DFT results

crystal & space group & case & theory & remark & result & experimental value \\
\hline
platinum digermanide & #58 & (010) surface, film thickness 15.5 Å & PBEsol & - & specific surface energy 1.30 J m⁻² & - \\
ScGaN$_{2}$ & #156 & (11$\bar{2}$0) surface, film thickness 8.4 Å & PBEsol & - & ⟨d$_{NN}$⟩ 1.944 angstrom; height difference between the highest and lowest nuclei in the film 6.927 angstrom; minimum nearest-neighbour distance 1.857 angstrom & - \\
Mo$_{2}$S$_{3}$Te & #156 & point defect S$_{Mo}^{0}$ (next to 3 S and 3 Te), 24-site supercell & PBE+D3(BJ) & - & mean outward displacement of first-shell atoms from the defect site 0.082 angstrom; largest displacement magnitude among host-lattice atoms 0.122 angstrom & - \\
HfZrSe$_{2}$S$_{2}$ & - & free-standing 2D crystal & PBE & doubtful: it includes the strain energy of another functional's geometry & formation energy -1.45 eV per atom & - \\
SnPtS3Se & Pm & - & PBE+D3(BJ) & - & formation energy -0.48 eV per atom & - \\
Cs2CaZnBr6 & Fm-3m & - & PBE+D3 & - & incompressibility 28 GPa & - \\
orthorhombic magnesium germanium nitride & #33 & (100) surface, film thickness 8.3 Å & PBE & - & computed energy gap 1.26 eV & MgGeN2 (Pna21): band gap 4.28 eV (film, optical transmittance) \\
AlH3 & Pnnm & (010) surface, 11.1 Å film & PBE & - & specific surface energy 0.46 J m⁻² & - \\
NaCrSe$_{2}$ & #166 & point defect Vac$_{Cr}^{0}$, vs. pure elements, 28 atoms/cell & r2SCAN+rVV10 & doubtful: it includes the strain energy of another functional's geometry & E$_{f}$ 4.43 eV & - \\
MoReS2Te2 & Imm2 & (110) surface, 15.0 Å film & PET-OMAD-S (machine-learned potential) & - & specific surface energy 0.59 J m⁻² & - \\
RuCoPd2Si8 & P2/m & neutral Si vacancy (next to 2 Co, 1 Pd, 1 Ru and 6 Si), 24-atom cell, from the pure elements & r2SCAN & doubtful: it includes the strain energy of another functional's geometry & E$_{f}$ 1.86 eV & - \\
rhombohedral dibismuth triselenide & #166 & free-standing 2D crystal, layer count 2 & HSE06@PBE & - & ionization potential (IP) 5.77 eV & - \\